When a neutral S monovacancy (V_S) (site 1 of 6) in PdTaNbS₆ (space group #8) (27-atom supercell) is calculated with r2SCAN+D3(BJ), the electronic density of states near the Fermi level (within about 0.4 eV) is 0.252 states/eV per atom.
When a hcp elemental iron(101̄0) slab (film thickness 12.8 Å) is calculated with revPBE (remark: doubtful), the electronic density of states near the Fermi level (within about 0.2 eV) is 1.744 states/eV per atom.
Experimentally, CsAlBr4 (Pnma) has a volume of 38.05 Å³/atom (293 K, diffraction). When cesium aluminum bromide (space group #62) is calculated with GGA-PBE, the average volume per atom is 41.8 Å^3/atom.
We ran r²SCAN on the (100) surface of Ti2SeS (space group Imm2) (5.0 Å film) (remark: doubtful: it includes the strain energy of another functional's geometry) and found that its surface energy γ is 1.27 J/m^2.
We ran SCAN on the (010) surface of GaAl2PAs2 (space group Imm2) (18.0 Å film) (remark: doubtful: it includes the strain energy of another functional's geometry) and found that its surface energy γ is 0.90 J/m^2.
We ran r²SCAN on MgCdGa₄O₈ (space group #216) and found that its calculated width of the largest electronic gap close to EF is 2.660 eV and its calculated E_gap (HOMO-LUMO) is 2.660 eV.
We ran GGA-PBE on ZrTaIr₂Si₂ (space group #31) and found that its electronic density of states near the Fermi level (within about 0.4 eV) is 0.467 states/eV per atom.
When a tetragonal strontium titanium trioxide(100) slab (film thickness 11.1 Å) is calculated with r²SCAN, the surface energy γ is 1.18 J/m^2.
When W₄S₅Se₃ (space group #8) is calculated with r2SCAN+D3(BJ), the length of lattice vector a is 25.96 Å, the unit cell dimension b is 3.217 Å and the unit-cell parameter c is 5.566 Å.
When YNi₂Ge₂ (space group #139) is calculated with MACE-MPA-0 (machine-learned potential), the ΔEf is -0.70 eV per atom.
When a Ta₂NbCN₂(010) slab (space group #38) (film thickness 18.3 Å) is calculated with DFT-LDA, the calculated bandgap energy is 0.00 eV.
In the lab, bulk K2SiF6 (Fm-3m) shows an optical gap of 9.6 eV (powder, 7.3 K, exciton peak in synchrotron VUV luminescence excitation spectrum). When the (110) surface of cubic K2SiF6 (space group Fm-3m) (11.4 Å film) is calculated with HSE06@PBE, the calculated bandgap energy is 8.99 eV.